Calculated properties

| formula | space group | system | theory | remark | result | lab value |
|---|---|---|---|---|---|---|
| HfRh3 | Pm-3m | - | revPBE | - | longitudinal velocity of sound 5.24 km/s; shear-wave speed 2.92 km/s; Debye characteristic temperature 384 K | Debye temperature = 400 K (Cu3Au type, calorimetric, annealed 3 h at 1700 °C, low-temperature specific heat) |
| hexagonal O6 Rb1 Sc1 Se2 | P63mc, No. 186 | on the r2SCAN structure | G0W0@r2SCAN | - | calculated band gap Eg 7.3 eV | optical gap = 4.9 eV (298 K, UV-vis diffuse reflectance) |
| rock-salt potassium fluoride | - | - | LAK | - | longitudinal velocity of sound 5.11 km/s; shear-wave speed 2.76 km/s; Debye characteristic temperature 335 K | longitudinal speed of sound = 4.651 km/s (rock salt, 298 K, Hill average of single-crystal constants, ultrasonic pulse), transverse speed of sound = 2.549 km/s (rock salt, 300 K, Hill average of single-crystal constants, ultrasonic pulse), Debye temperature = 336 K (cubic) |
| monoclinic potassium hexafluoroyttrate | - | - | r2SCANh | the highest of several in any direction | zone-centre longitudinal optic mode frequency 474 cm^-1 | - |
| rock-salt CoO | Fm-3m | - | revPBE | in its own antiferromagnetic order | net spin moment 0.0 μ_B/atom | - |
| calcite-type nickel carbonate | - | - | PBE+U | - | lattice constant a 4.673 Å; unit-cell edge length c 15.021 Å | a = 4.598, c = 14.723 Å (calcite type, 299 K, X-ray diffraction) |
| bixbyite-type thallium(III) oxide | - | - | r2SCANh | - | heat of formation -0.7 eV/atom | formation enthalpy = -394.6 kJ/mol (298.15 K) |
| alpha-BeH2 | Ibam | - | RPBE | - | heat of formation 0.0 eV/atom | BeH2 (phase not stated): formation enthalpy = -4.6 kcal/mol (298.15 K) |
| CdI2-type manganese(II) iodide | - | - | r2SCAN meta-GGA | - | heat of formation -0.8 eV/atom | formation enthalpy = -59.3 kcal/mol (298 K) |
| rhombohedral boron carbide | - | - | r2SCAN meta-GGA | - | static εr 9 | static permittivity = 10 (rhombohedral) |
| Ba2HgS5 | Pnma | - | rev-vdW-DF2 | - | cell volume per atom 27 Å³ per atom | volume = 27.67 Å³/atom (293 K, diffraction) |
| triclinic tungsten oxytetrafluoride (WOF4) | P-1, No. 2 | - | HSE06+D3 | D3 may have made this false | calculated minimum direct energy gap 6.41 eV | - |
| Heusler Rh2MnGe | - | - | OFR2 | - | m_spin(Rh) 0.00 μ_B; m_spin(Mn) 3.58 μ_B | - |
| cubic Gd1 Pt2 | Fd-3m, No. 227 | - | LAK | - | cell volume per atom 20 Å³ per atom | volume = 18.54 Å³/atom (diffraction) |
| hexagonal Al1 Ce3 | P63/mmc, No. 194 | - | rVV10 | - | cell volume per atom 27 Å³ per atom | volume = 29.27 Å³/atom (diffraction) |
| orthorhombic erbium orthoferrite | - | - | r2SCAN+D3 | 4f moments left out | m_spin(Fe) 3.79 μ_B | ordered moment = 4.6 μB (orthorhombic perovskite, for Fe, neutron diffraction) |
| cubic europium hexaboride (EuB6) | Pm-3m, No. 221 | - | optB88-vdW | - | heat of formation -0.5 eV/atom | - |
| orthorhombic copper cadmium germanium sulfide | - | - | vdW-DF3-opt2 | - | cell volume per atom 20 Å³ per atom | volume = 19.85 Å³/atom (diffraction) |
| monoclinic Bi1 Cs1 Ge1 S4 | P21/c, No. 14 | on the r2SCAN+rVV10 structure | G0W0@HSE06 | - | calculated band gap Eg 3.1 eV | Bi1 Cs1 Ge1 S4 (monoclinic): band gap = 2.28 eV |
| InSb2Se4Br | C2/m | - | rVV10 | - | heat of formation -0.4 eV/atom | - |
| Rb5Li6B11O22 | C2 | - | r2SCAN meta-GGA | - | cell volume per atom 12 Å³ per atom | volume = 12.34 Å³/atom (153 K, diffraction) |
| chalcostibite copper antimony disulfide | Pnma, No. 62 | - | vdW-DF3-opt2 | - | heat of formation -0.3 eV/atom | formation enthalpy = -126.9 kJ/mol (powder, 298 K, EMF with a Cu+ solid electrolyte) |
| Laves phase CsBi2 | - | - | PBE0 | - | lattice constant a 9.768 Å | a = 9.746 Å (C15) |
| galena (lead sulfide) | Fm-3m, No. 225 | - | rev-vdW-DF2 | - | lattice constant a 5.965 Å | a = 5.95 Å (rock salt) |